DFT results

Q: What does r²SCAN give for CoSrGe3 (I4mm)?
A: The bulk modulus B is 87 GPa.

Task: estimate the r²SCAN+rVV10 result for Hg3H5F5O3 (P21).
Answer: bulk modulus B 43 GPa

Q: What does r²SCAN give for Ti8Na2Cs3O18 (C2/m)?
A: The bulk modulus B is 59 GPa.

Q: What does r²SCAN give for wolframite-type NbScO4 (P2/c)?
A: The bulk modulus B is 180 GPa.

Task: estimate the r²SCAN result for Sn6Co4Tm (I-42m).
Answer: bulk modulus B 113 GPa

Q: What does r²SCAN+rVV10 give for CsTaP2O8 (P-3)?
A: The bulk modulus B is 25 GPa.

Task: estimate the r²SCAN result for Ti3C2Sb (P63/mmc).
Answer: bulk modulus B 169 GPa

Task: estimate the r²SCAN+U result for TaTiCoO6 (Cmm2).
Answer: bulk modulus B 247 GPa

Task: estimate the r²SCAN+rVV10 result for AlGe2As (Pmm2).
Answer: bulk modulus B 74 GPa

Q: What does r²SCAN give for Ga6Sr5O14 (Cmc21)?
A: The bulk modulus B is 89 GPa.

Q: What does r²SCAN give for Zn2Hf3N (Fd-3m)?
A: The bulk modulus B is 121 GPa.

Q: What does r²SCAN give for MgZrN2 (I41/amd)?
A: The bulk modulus B is 198 GPa.

Task: estimate the r²SCAN result for PdLa2Ge6 (Cmce).
Answer: bulk modulus B 87 GPa

Task: estimate the r²SCAN+rVV10 result for BN2S2OF7 (P21/m).
Answer: bulk modulus B 15 GPa

Task: estimate the r²SCAN result for ScHfW3C5 (Pmn21).
Answer: bulk modulus B 315 GPa

Q: What does r²SCAN give for ordered Zr0.5Ti0.5Zn2 (F-43m)?
A: The bulk modulus B is 116 GPa.

Q: What does r²SCAN give for Sn2Ni20VB6 (Fm-3m)?
A: The bulk modulus B is 235 GPa.

Measurements on MnO (rocksalt (B1), Fm-3m) find a bulk modulus of 162 GPa (Eulerian finite-strain fit, K' = 4.8, diamond-anvil static compression).
Q: What does r²SCAN give for MnO (I-4m2)?
A: The bulk modulus B is 120 GPa.

Q: What does r²SCAN give for Ag3Nb4O12 (Im-3)?
A: The bulk modulus B is 193 GPa.

Task: estimate the r²SCAN result for InPt3Ge5 (Imm2).
Answer: bulk modulus B 125 GPa

Task: estimate the r²SCAN result for GaHfRh2 (I4/mmm).
Answer: bulk modulus B 206 GPa

Q: What does r²SCAN give for Hf2CuN3 (R-3m)?
A: The bulk modulus B is 209 GPa.

Q: What does r²SCAN+rVV10 give for In2Ba4Te2S5 (P4/mbm)?
A: The bulk modulus B is 39 GPa.

As measured, GaFeO3 (R3c) has a bulk modulus of 223 GPa (powder, synchrotron X-ray diffraction in a diamond anvil cell).
Task: estimate the r²SCAN+U result for GaFeO3 (P21/m).
Answer: bulk modulus B 171 GPa